Simulation summary

With mBEEF, we obtain for SrMgCoGa₂ (P4/mmm, No. 123) (FM state) a degree of spin polarisation around EF of 16.03 % and a largest local magnetic moment (spin contribution) of 0.756 Bohr magnetons.
With LDA, we obtain for VAg₃ (I4/mmm, No. 139) (remark: not the ground state) a density of states within about 0.2 eV of the Fermi energy of 1.289 states/eV per atom, an average vF of 1.926 10⁵ m/s, a degree of spin polarisation around EF of 56.11 % and a largest local magnetic moment (spin contribution) of 2.208 Bohr magnetons.
With SOGGA, we obtain for Ni₃AuC (Pm3̄m, No. 221) a calculated electronic band gap of 0.00 eV.
With PET-OMat-S (machine-learned potential), we obtain for WAlCu (I4mm, No. 107) a formation energy of 0.06 eV per atom.
Calculations on LaMnSiN (P4/nmm, No. 129) (FM state) with LDA yield a density of states within about 0.4 eV of the Fermi energy of 0.508 states/eV per atom, a degree of spin polarisation around EF of 26.92 % and a largest local magnetic moment (spin contribution) of 1.297 Bohr magnetons.
With r2SCAN50, we obtain for Cu₂C₂N₂SeO (P3m1, No. 156) a calculated electronic band gap of 3.55 eV.
With PET-OMat-S (machine-learned potential), we obtain for Mn₄CuTe₈ (F4̄3m, No. 216) a bulk modulus K of 33 GPa.
With PET-OMat-S (machine-learned potential), we obtain for Li₂CdSiTe₄ (I4̄2m, No. 121) ([001] axis strained uniaxially by -1.5%) an atomic volume of 31.0 A^3/atom.
With r2SCAN+D3(BJ), we obtain for Ge3SSe5 (P31m) (on the lattice of Pt3SSe5) an average nearest-neighbor distance ⟨dNN⟩ of 2.517 Å and an avg. NN distance at the Ge site (6 neighbors) of 2.559 Å.
With PET-MAD-S 1.6 (machine-learned potential), we obtain for Hg₄SSe₂Te (I4̄2m, No. 121) a bulk modulus K of 46 GPa.
With HSE06, we obtain for TaPd (P4/nmm) (+2% uniaxial strain along [100]) a calculated electronic band gap of 0.00 eV.
With HSE06, we obtain for AgCuAl₂S₄ (I4̄2m, No. 121) (+1.5% equibiaxial strain in (001)) a calculated minimum direct band gap of 2.515 eV, a directionally averaged hole effective mass (harmonic mean) of 0.646 m0, an E_strained − E_unstrained of 2.369 meV/atom and a mean biaxial stress (tension positive) of 1.321 GPa.
With PBEsol, we obtain for BaCu₂O₂ (I4₁/amd, No. 141) a lowest zone-centre optic mode frequency (negative when imaginary) of 38.91 cm⁻¹.
Calculations on NaLaRuH₆ (F4̄3m, No. 216) with SevenNet-0 (machine-learned potential) (remark: without LO-TO splitting) yield an ω_max(Γ) of 1758 cm⁻¹.
With vdW-DF3-opt1, we obtain for AgZnTe₂ (I4̄2d, No. 122) a density of states within about 0.2 eV of the Fermi energy of 0.653 states/eV per atom.
Calculations on UPt2In (I4/mmm) (+3% biaxial strain in the (001) plane) with HSE06 yield a density of states within about 0.4 eV of the Fermi energy of 0.524 states/eV per atom and a largest local magnetic moment (spin contribution) of 1.939 Bohr magnetons.
Calculations on KLiZnTe₂ (I4̄m2, No. 119) with r²SCAN yield a calculated electronic band gap of 2.04 eV.
With HSE06, we obtain for InGa6P3As4 (R3m) (+3% biaxial strain in the (0001) plane) a calculated minimum direct band gap of 1.105 eV.
With PET-OMat-S+D3(BJ) (machine-learned potential), we obtain for Mg₂HgZn₂Te₅ (I4̄m2, No. 119) (remark: without LO-TO splitting) an ω_max(Γ) of 299 cm⁻¹.
With r²SCAN, we obtain for SbGaO₃ (Pnma, No. 62) (in the SbInO₃ lattice) a median optical excitation energy of 6.450 eV.
Calculations on PbHfO₃ (P4mm, No. 99) with r²SCAN yield a formation energy of -2.85 eV per atom.
Calculations on BaYb₂NiO₅ (Immm, No. 71) with HSE06 yield an atomic volume of 13.0 A^3/atom. In the lab, it shows a volume of 13.11 Å³/atom (diffraction).
With rVV10, we obtain for FeMoO₄Cl (P4/nmm, No. 129) a bulk modulus K of 37 GPa.
Calculations on Sn3NbN (Pm-3m) with WC yield a bulk modulus K of 107 GPa.
With HSE06, we obtain for MgCN2 (R-3m) (-3% uniaxial strain along [0001]) a calculated electronic band gap of 5.42 eV.
Calculations on PuSn₂ (Cmmm, No. 65) with HSE06 (remark: doubtful: it relaxed to a cell whose proportions differ from the given one's by over 8%) yield a calculated electronic band gap of 0.00 eV.
Calculations on CoRu (R3̄m, No. 166) (under 9 GPa) with SCAN yield a density of states within about 0.2 eV of the Fermi energy of 1.216 states/eV per atom and an average vF of 4.343 10⁵ m/s.
With LDA, we obtain for LaYMn2Al6 (Fm-3m) an atomic volume of 18.3 A^3/atom.
With PBEsol, we obtain for La₄OsRhFe₂Si₈ (Cm, No. 8) an atomic volume of 18.1 A^3/atom.
With TASK, we obtain for wurtzite GaAs (-1.5% equibiaxial strain in (112̄0)) an electron band mass of 0.16 m0. When unstrained GaAs (zincblende, F-43m) is measured, the electron mass is 0.07 m_e.
Calculations on Ca2Ni2GaSn3 (Cm) (at 0.5 GPa) with vdW-DF-cx yield a density of states within about 0.2 eV of the Fermi energy of 0.377 states/eV per atom.
With rVV10, we obtain for C₁₀H₆Cl₂N₂S₂ (P1̄, No. 2) (under 1 GPa) (remark: without LO-TO splitting) an ω_max(Γ) of 3146 cm⁻¹.